{"formula": "CuTa3O8", "sg": "No. 14", "xc": "HSE06 hybrid DFT", "computed band gap [eV]": 2.82}
{"formula": "Bi2GeO5", "sg": "No. 36", "case": "wavelength: 355, thickness: 2000, diameter: 80, bias: 5, gap: HSE06, bands: semilocal, shift: -0.45", "xc": "HSE06, with r2SCAN's spin-orbit correction and a shift set by hand", "remark": "with an input set by hand", "computed band gap in the photodiode [eV]": 3.16}
{"formula": "Y6FeSb2", "sg": "P-62m", "case": "wavelength: 555, thickness: 10", "xc": "r2SCAN meta-GGA", "yellowness b*": 6, "chroma C*": 6, "share of sunlight that a flat surface absorbs [%]": 52, "transmittance of daylight through a film 10 nm thick [%]": 38, "width of the hyperbolic range of photon energy [eV]": 0.00, "contrast of the reflectance between polarisations at 555 nm [points]": 5}
{"formula": "B3AsSe2", "sg": "No. 160", "case": "carriers: holes, per-atom: 0.1", "xc": "r2SCAN meta-GGA", "superconducting temperature with 0.1 holes per atom in r2SCAN [K]": 5.2, "superconducting temperature by anisotropic theory with 0.1 holes per atom in r2SCAN [K]": 5.8, "electron-phonon coupling λ with 0.1 holes per atom in r2SCAN": 0.53, "logarithmic mean energy of the phonons that couple with 0.1 holes per atom in r2SCAN [meV]": 37.4}
{"formula": "defect chalcopyrite CdAl2S4", "sg": "I-4", "xc": "r2SCAN+rVV10", "volume [Å³ per atom]": 22.3, "experiment": "volume = 22.82 Å³/atom (diffraction)"}
{"formula": "Mn2NH", "sg": "No. 166", "case": "double counting: fixed, bands: r2scan, kelvin: 600, wavelength: 5000", "xc": "r2SCAN+DMFT at 600 K with no U on the anions and a fixed double counting", "paramagnet's gap in DMFT's optics [eV]": 0.0, "reflectance at 5000 nm by DMFT [%]": 81, "absorption coefficient at 5000 nm by DMFT [per μm]": 24.1, "weight of the conductivity under 0.5 eV by DMFT, as a share of the bands' [%]": 48, "solar absorptance of a flat surface by DMFT [%]": 40, "daylight transmittance of a metal's 10 nm film by DMFT [%]": 27}
{"formula": "ordered Ba0.5Sr1.5CuO3", "sg": "No. 25", "xc": "r2SCAN meta-GGA", "energy of formation [eV per atom]": -2.27}
{"formula": "KNaRuOsO6", "sg": "No. 148", "xc": "HSE06 hybrid DFT", "computed least direct gap [eV]": 1.09}